Calculated properties

[optB88-vdW] Au5Ag (P4/mmm): theoretical E_g = 0.00 eV
[HSE06] Cs2KZrOCl5 (I4mm): theoretical E_g = 5.07 eV
[GGA-PBEsol] Zn3In2Se6 (R3): Hill-averaged shear modulus G_H = 21.28 GPa, Hill-averaged Young's modulus = 54.71 GPa, C11 = 74.86 GPa, C12 = 32.48 GPa, C13 = 20.28 GPa, C33 = 86.76 GPa
[GGA-PBEsol] CsLiCdS2 (P3m1): formation energy = -1.06 eV/atom
[r2SCAN+D3(BJ)] MgCuAgHfTe4 (I-4): atomic volume = 31.0 Å^3/atom
[r2SCAN-L] CoNiSi2 (Pmc21): formation energy = -0.43 eV/atom
[evGW0@r2SCAN] InScGe2O7 (C2): theoretical min. direct gap = 5.437 eV
[AM05] Sr6STeSe4 (C2/m), on the lattice of Ba6STeSe4: theoretical min. direct gap = 2.150 eV
[HSE06] W4Mo (Fmmm), +2.4% uniaxial strain along [010], other dimensions held: theoretical E_g = 0.00 eV
[DD-PBE0] Cu4SnSiS6 (Cm), -3.6% biaxial strain in the (001) plane, other dimensions held: theoretical min. direct gap = 1.365 eV [measured: unstrained Cu2Sn0.5Si0.5S3 (alloy, Cc): band gap 1.4 eV]
[r2SCAN+rVV10] HgZn5S4Te2 (Cm): theoretical min. direct gap = 0.934 eV
[r²SCAN] Ba3In2O6 (I4/mmm), +2% biaxial strain in the (110) plane, other dimensions held (remark: without LO-TO splitting): top zone-centre optical mode = 538 cm-1